## diamond-cubic Ge, neutral V_Ge defect, vs. pure elements, 54 atoms/cell
PET-OMAD-S (machine-learned potential) results
defect formation energy: 1.94 eV
experimental value: Ge (Fd-3m): vacancy formation energy = 192.9 kJ/mol

## (010)-oriented AgTlTe surface (Pnma), thickness t = 4.9 Å
HSE06@PBE results
calculated minimum direct energy gap: 1.104 eV

## (100)-oriented ZrTiO4 surface (Pmma), thickness t = 3.9 Å
r2SCAN+D3(BJ) results
ionization potential (IP): 7.37 eV

## TiSeS, atomically thin sheet
HSE06 results
remark: doubtful: it includes the strain energy of another functional's geometry
mixing energy relative to isostructural TiS2 and TiSe2 sheets: -1.148 meV per atom

## Cu2GaAlSe4 (I-4), neutral Ga vacancy, 40-atom cell
r2SCAN+D3(BJ)-ATM results
calculated width of the largest electronic gap close to E_F: 1.102 eV
calculated energy gap between occupied and unoccupied states: 0.000 eV
experimental value: undoped CuAl0.5Ga0.5Se2 (alloy): band gap = 2.21 eV (single crystal, 10 K, from A exciton series, wavelength-modulated reflectivity)

## Bi4Sb4Te5Se7 (P2/m)
PBE+D3(BJ) results
V/N: 29.3 Å³ per atom

## Lu2Co5RuB4 (Cmmm)
PBE results
remark: doubtful: it includes the strain energy of another functional's geometry
ΔE_f: -0.48 eV per atom

## SnGe2Si9 (Cm)
r2SCAN results
bulk modulus B: 86 GPa

## W2Si3C5 (R3m), In_Si defect (site 2 of 3), 1/12 substitution
PBEsol results
DOS within ~0.4 eV of E_F: 0.302 states/eV per atom

## Na3LiBrCl3 (R3m)
PBEsol results
calculated VBM–CBM gap: 4.43 eV

## (11-20)-oriented wurtzite AlN surface, thickness t = 7.8 Å
HSE06@PBE results
conduction band minimum below the vacuum level: 2.57 eV
experimental value: AlN (wurtzite, P63mc): electron affinity = 1.9 eV (298 K)

## GaZnAlO4 (R3m), neutral Ga-on-Zn antisite, 28-atom cell, from the pure elements
SevenNet-l3i5 (machine-learned potential) results
defect formation energy: -0.06 eV

## Fe2SSe (P4mm), sheet, 2 layers
rev-vdW-DF2 results
remark: doubtful
cleaving energy: 0.41 J m-2

## vacancy-ordered double perovskite K2SnCl6 (Fm-3m)
PBEsol results
V/N: 27.3 Å³ per atom
experimental value: volume = 27.45 Å³/atom (diffraction)

## Al4PAs3 (Cm)
r2SCAN results
smallest interatomic separation: 2.388 Å

## rock-salt NaF (Fm-3m)
PET-MAD-S 1.6 (machine-learned potential) results
ΔE_f: -2.97 eV per atom
experimental value: formation enthalpy = -136 kcal/mol (from solid metal and gaseous halogen)

## BaSrZrTiO6 (I-4)
r2SCAN+rVV10 results
remark: doubtful: it includes the strain energy of another functional's geometry
ΔE_f: -3.59 eV per atom

## (001)-oriented NiAl4 surface (I4/m), thickness t = 5.8 Å
PBE results
mean NN distance: 2.587 Å
slab thickness between the outermost nuclei: 4.237 Å
smallest interatomic separation: 2.497 Å

## Ge2Sn (P-3m1), neutral Ge_Sn defect, cell size N_atoms = 24
PBE results
DOS within ~0.4 eV of E_F: 0.155 states/eV per atom

## Sn2GeSi7 (Imm2), neutral V_Si defect (site 4 of 7), cell size N_atoms = 30
r2SCAN results
average outward displacement of the defect's nearest neighbors: -0.601 Å
maximum change in position of a host atom: 2.339 Å

## Li4ClF3 (Pm-3m)
r2SCAN+D3(BJ)-ATM results
remark: doubtful: the cell and its end members may not have kept one structure
energy relative to the composition-weighted average of LiF and LiCl in their Fm-3m forms: 184.7 meV per atom

## WMoTe4 (Cm)
SevenNet-0+D3(BJ) (machine-learned potential) results
ΔE_f: -0.25 eV per atom

## 3R-MoS2 (R3m), atomically thin sheet, 4 layers thick
PBE+D3(BJ) results
remark: doubtful
ionization potential (IP): 5.30 eV
experimental value: MoS2 (2H monolayer, P63/mmc): ionisation energy = 6.02 eV (monolayer, UPS)

## (11-20)-oriented Ni2PAs surface (P-6m2), thickness t = 3.5 Å
PET-OMat-S (machine-learned potential) results
surface energy: 0.60 J m-2

## Ga2Al2BP5 (Cm), neutral V_P defect (next to 3 B and 1 Ga), cell size N_atoms = 30
PBE+D3(BJ) results
remark: doubtful
net magnetic moment of the simulation cell (spin only): 0.089 μB
maximum local spin moment: 0.005 μB

## (010)-oriented NiCu5 surface (C2/m), thickness t = 15.1 Å
r2SCAN results
remark: doubtful
DOS within ~0.2 eV of E_F: 0.423 states/eV per atom

## Ta2Nb3VN6 (P3)
r2SCAN results
ΔE_f: -1.32 eV per atom

## Ge11Si4C (Pm), neutral V_Si defect (site 1 of 4), cell size N_atoms = 32
PBEsol results
DOS within ~0.4 eV of E_F: 0.188 states/eV per atom

## Sn2GeSiO8 (P2/m), neutral Sn vacancy, 48-atom cell
PBEsol results
average outward displacement of the defect's nearest neighbors: 0.016 Å
maximum change in position of a host atom: 0.195 Å

## Ca6SnPbO2 (Fm-3m)
r2SCAN0 results
calculated VBM–CBM gap: 1.15 eV

## LaYAl2O6 (R32)
PBE results
density ρ: 5.813 g/cm3
mean NN distance: 2.003 Å
a-axis length: 5.362 Å
c-axis lattice parameter: 13.00 Å
average distance from Y to its 3 nearest neighbors: 2.290 Å
average distance from La to its 3 nearest neighbors: 2.408 Å

## (11-20)-oriented LaNi2Si surface (R-3m), thickness t = 8.0 Å
PBE results
remark: doubtful: it includes the strain energy of another functional's geometry
surface energy: 1.39 J m-2